Calculated properties

Q: What does HSE06 give for AgIn2AsTe2 (I-4m2)?
A: The computed min. direct gap is 0.51 eV and the bandgap calculated with spin–orbit coupling (SOC) is 0.31 eV.

Task: estimate the r²SCAN+rVV10 result for S5Sn2Tl2 (C2/c).
Answer: volume per atom 26.0 Å³ per atom
As measured, it has a volume of 25.97 Å³/atom (diffraction).

Q: What does r²SCAN give for Tl2Cu2SnTe4 (Ibam)?
A: The net magnetic moment μ is 0.00 Bohr magnetons per atom.

Task: estimate the r²SCAN result for Fe3Mo6N2Ni(100) surface (P21).
Answer: non-dissociative NH3 adsorption energy with the r2SCAN functional -1.24 eV

Task: estimate the r²SCAN result for InLaO4Sr (Pca21).
Answer: bulk modulus K 119 GPa

Q: What does r²SCAN give for GaSiY2 (P21/m)?
A: The density ρ is 5.02 g/cc, the energy relative to competing phases is -16 meV/atom, the crystal binding energy relative to isolated atoms is 4.79 eV per atom and the DOS(EF) is 0.37 per eV per atom.

Q: What does r²SCAN+rVV10 give for As2InK2Na (Ibam)?
A: The ΔHf is -0.65 eV per atom.

Q: What does r²SCAN give for BiPd3 (Pmma)?
A: The density ρ is 12.69 g/cc, the energy relative to competing phases is -2 meV/atom, the crystal binding energy relative to isolated atoms is 3.89 eV per atom and the DOS(EF) is 0.43 per eV per atom.

Q: What does the study of doping limits (r²SCAN+rVV10, against HSE06's band edges) give for O7PbTi3 (P21/m)?
A: The n-type Fermi-level pinning position below the conduction band edge is 0.44 eV and the lowest Fermi level attainable by p-type doping, referenced to the VBM is 0.72 eV.

Task: estimate the r²SCAN+rVV10 result for BiPd2Pt (Pmma).
Answer: average formation energy E_f for a vacancy set 0.46 eV

Task: estimate the r²SCAN result for Ag2CdS3SiTe(010) surface (Cm) (remark: on (010), next to Cd and S).
Answer: dissociation barrier of adsorbed H2 (r2SCAN) 0.85 eV and kinetic barrier to dissociative adsorption of H2 gas with the r2SCAN meta-GGA 0.775 eV

Q: What does r²SCAN give for a (110)-oriented surface of Ca2Al2O5 (dicalcium aluminate) (Ima2) (remark: about 2.1 eV more on a face of like energy)?
A: The semilocal electron affinity χ = E_vac − EC is -0.20 eV and the ionisation energy I at the semilocal level is 4.14 eV.

Q: What does HSE06 give for Sr3SiO5 (tristrontium silicate) (I4/mcm)?
A: The computed min. direct gap is 5.66 eV.

Task: estimate the r²SCAN+rVV10 result for I3NNd2(100) surface (C2/m).
Answer: surface energy 0.19 J/m^2

Task: estimate the r²SCAN result for CrGe3Lu8O20 (P1).
Answer: bulk modulus K 89 GPa

Task: estimate the LDA result for CaSi3Sr(111) surface (Cmcm).
Answer: surface energy 0.80 J/m^2

Q: What does r²SCANh give for Pb8Zr7WO24 (Pm-3m)?
A: The density ρ is 8.41 g/cc and the energy relative to competing phases is 140 meV/atom.

Task: estimate the r²SCAN result for CHf6(10-10) surface (P-31m).
Answer: electron work function 3.26 eV

Task: estimate the r²SCAN result for L12 PbPt3(110) surface (Pm-3m).
Answer: surface energy 1.14 J/m^2

Task: estimate the r²SCAN+U result for Ca4MnO5 (I4/m).
Answer: highest magnetic moment on any atom 4.33 μB, magnetisation μ0M 0.00 T and energy change from FM to the most stable non-FM ordering -10 meV per magnetic atom

Q: What does r²SCAN+rVV10 give for AsBiTe3 (P21/m)?
A: The mh* along the heaviest direction is 2.17 m_0, the splitting between the top two valence bands at the VBM is 0.42 eV, the minimum VB1–VB2 splitting over states near the VBM is 0.16 eV and the energy separation between the VBM and the opposite-spin valence band edge is 0.00 eV.

Task: estimate the RPBE result for CuGa2Rh(110) surface (Cmme) (remark: on (110), next to Cu, Ga and Rh).
Answer: Ea(N2(g) dissociative adsorption, RPBE) 3.94 eV, RPBE dissociative adsorption energy of N2 (adjacent fragments) 3.23 eV and DFT-RPBE transition state energy for dissociative chemisorption of N2 3.937 eV

Q: What does r²SCAN+rVV10 give for the (10-11) surface of ZnSnBiSb (R3m)?
A: The surface energy is 0.55 J/m^2.

Q: What does r²SCAN, with the LDA for the positron give for BeCu2GeSe4 (I-4)?
A: The bulk positron lifetime is 207 ps.

Task: estimate the r²SCAN+U result for CrLi3O6V2 (C2/m).
Answer: shear elastic modulus 83 GPa and Young's modulus 206 GPa

Task: estimate the r²SCAN result for Co2Dy2Ga (Immm) (treated as non-magnetic).
Answer: density ρ 9.55 g/cc and DOS(EF) 0.877 per eV per atom

Task: estimate the PBEsol result for Hg2NTi4(331) surface (Fd-3m).
Answer: surface energy 1.55 J/m^2

Q: What does r²SCAN, against HSE06's band edges give for an Al interstitial (Al_i) in Cu2HgS2SiTe2 (C2)?
A: The donor level below the CBM is 0.13 eV and the depth of the defect's deepest level from the nearer band edge is 0.31 eV.

Task: estimate the vdW-DF-cx result for Pd3Te4 (R-3m).
Answer: volume per atom 22.9 Å³ per atom

Q: What does r²SCANh give for AgCd11Hg12O24 (C2/m)?
A: The volume per atom is 15.6 Å³ per atom.

Q: What does r²SCAN give for MgTaRh2 (P4/mmm)?
A: The ΔHf is -0.60 eV per atom.

Q: What does r²SCAN give for Ta4NiB (P4/mcc)?
A: The density ρ is 15.16 g/cc, the energy relative to competing phases is 31 meV/atom, the crystal binding energy relative to isolated atoms is 7.52 eV per atom and the DOS(EF) is 0.45 per eV per atom.